formula	symmetry	measured	theory	remark	result
Heusler Ni2MnSn	Fm-3m	volume = 13.91 Å³/atom (diffraction)	optB86b-vdW	-	volume 14 Å³ per atom
thallium gallium telluride	I4/mcm	volume = 30.48 Å³/atom (diffraction)	rVV10	-	volume 32 Å³ per atom
lithium thiogermanate	Pnma	a = 14.034, b = 7.755, c = 6.15 Å (diffraction, on the paper's own axes)	revPBE+D3	-	lattice parameter along the a axis 13.772 Å; unit cell dimension b 7.525 Å; length of lattice vector c 5.976 Å
Ba2YInTe5	Cmc21	band gap = 1.36 eV (powder, diffuse reflectance)	HSE06+D3	-	calculated direct band gap 1.39 eV
terbium tetraboride	P4/mbm	-	optB88-vdW	-	formation enthalpy -0.6 eV atom⁻¹
zinc-blende aluminum phosphide	-	zone-centre TO phonon = 54.5 meV (zincblende)	r2SCANh	without LO-TO splitting	highest Γ-point phonon frequency 443 cm-1
jadarite NaLiHSiB3O8	-	-	r²SCAN	-	cohesion energy 5.91 eV atom⁻¹
Nd3Ni13B2	P6/mmm	Nd3Ni13B2 (phase not stated): saturation moment per atom = 0.381 μB (4.2 K, at 9 T)	r²SCAN	in its own antiferromagnetic order; 4f moments left out	total magnetic moment per atom 0.0 μB per atom
ThMn12-type titanium beryllide	-	shear modulus = 127 GPa (ceramic, ultrasonic velocity), Young's modulus = 282 GPa (D2b), Poisson's ratio = 0.099 (D2b)	revPBE+D3	-	isotropic shear modulus 168 GPa; Young's modulus of a randomly oriented polycrystal 363 GPa; ν (polycrystalline) 0.0825; elastic stiffness coefficient c11 428 GPa; elastic stiffness coefficient c12 -12.7 GPa; elastic stiffness coefficient c13 29.8 GPa
L21 Ni2TiGa	-	a = 5.88 Å (diffraction)	GGA-PBEsol	-	lattice parameter along the a axis 5.814 Å
Tm2ZnS4	Pnma	volume = 23.21 Å³/atom (diffraction)	B3LYP	-	volume 24 Å³ per atom
barium manganese arsenide	I4/mmm	Debye temperature = 246 K (tetragonal ThCr2Si2-type, calorimetric, low-temperature heat capacity)	GGA-PBEsol	-	speed of sound for longitudinal waves 4.02 km/s; transverse elastic wave velocity 2.35 km/s; θ_Debye 281 K
calcium metavanadate	C2/m	-	PBE0	it relaxed far from the starting structure	optical permittivity ε_opt 3.26
niobium pentabromide	P-1	-	PBE+D3	-	calculated direct band gap 1.60 eV
Tl3AsS4	Pnma	a = 8.894, b = 10.855, c = 9.079 Å (diffraction, on the paper's own axes)	optB88-vdW	-	lattice parameter along the a axis 8.990 Å; unit cell dimension b 10.921 Å; length of lattice vector c 9.199 Å
orthorhombic lead hafnate	Pbam	volume = 14.10 Å³/atom (100 K, diffraction)	r2SCAN0	-	volume 14 Å³ per atom
Y2Mo4O15	P21/c	a = 6.811, b = 9.583, c = 10.512 Å (monoclinic, single crystal, 293 K, single-crystal X-ray diffraction, on the paper's own axes)	revPBE	-	lattice parameter along the a axis 7.284 Å; unit cell dimension b 9.726 Å; length of lattice vector c 10.812 Å; lattice angle β 103.90 deg
B1 rubidium bromide	-	a = 6.855 Å (rock-salt)	r2SCAN+rVV10	-	lattice parameter along the a axis 6.847 Å
carbon	Fd-3m	highest zone-centre phonon = 1332.3 cm⁻¹ (diamond, Raman)	HSE06+D3	without LO-TO splitting	highest Γ-point phonon frequency 1386 cm-1
Zn2PN3	Cmc21	-	MS2	-	formation enthalpy -0.4 eV atom⁻¹
LiH	Fm-3m	refractive index = 1.9847 (at 589.2 nm, 298 K, prism refraction)	B3LYP	of the electrons alone, at long wavelengths	refractive index (RI) 1.92; Δn 0.000
MgCu2	Fd-3m	a = 7.048 Å (C15)	HSE06+D3	-	lattice parameter along the a axis 6.900 Å
Ba4Ga4SnSe12	P-421c	-	optB86b-vdW	-	formation enthalpy -1.2 eV atom⁻¹
monoclinic strontium aluminate	-	band gap = 6.5 eV	revPBE	-	calculated band-gap energy 4.2 eV